First-principles data

Crystal, Symmetry, Case, Method, Volume per atom [Å^3/atom], measured
TiMoCo6, I4/mmm, -, r²SCAN, 11, -
Mo3Mn5, P4/mmm, -, GGA-PBEsol, 13, -
CoRhCl6, R-3, at 12 GPa, GGA-PBEsol, 16, -
CO, Pnma, at 0.5 GPa, rev-vdW-DF2, 19, -
Cu6TaVTe8, P-4m2, -, HSE, 27, -
Ti4N3SO, Cm, +1.6% biaxial strain in the (001) plane, PET-OMat-S (machine-learned potential), 12, -
Tl2ZnF4, I4/mmm, -, PET-MAD-S 1.6 (machine-learned potential), 17, -
Cs2InH5, P4/mmm, -1% uniaxial strain along [110], GGA-PBEsol, 21, -
MgSn3O4, P4mm, at 2 GPa, rev-vdW-DF2, 17, -
rock-salt MgS, Fm-3m, -, MACE-MPA-0 (machine-learned potential), 18, volume 17.61 Å³/atom (diffraction)
C7H11NO4, P2_1, at 2 GPa, r²SCAN+D3(BJ), 7, "C7H11NO4 (P21) at ambient pressure: volume 8.09 Å³/atom (100 K, diffraction)"
SrCo2Ga2, Fddd, -, GGA-PBEsol, 18, -
Ti4CoCu8Al3, P4/mmm, -1.6% biaxial strain in the (001) plane, PET-OMat-S (machine-learned potential), 14, -
PdAu6Ga, I4/mmm, -, LDA, 16, -
YSc2GaN4, Pmmm, -, GGA-PBEsol, 12, -
YLuH2O2S2, Pm, -, r²SCAN, 15, -